With PBE, we obtain for CuWS$_4$ in No. 2 a formation energy of -0.26 eV/atom. In the lab, unstrained K2PdCl4 (P4/mmm) shows a highest zone-centre phonon of 332 cm⁻¹ (powder, far-infrared spectrum). With rev-vdW-DF2, we obtain for K$_2$PdCl$_4$ in No. 123 (-0.75% isotropic strain within the (001) plane) (remark: without LO-TO splitting) a highest zone-center phonon of 324 cm-1.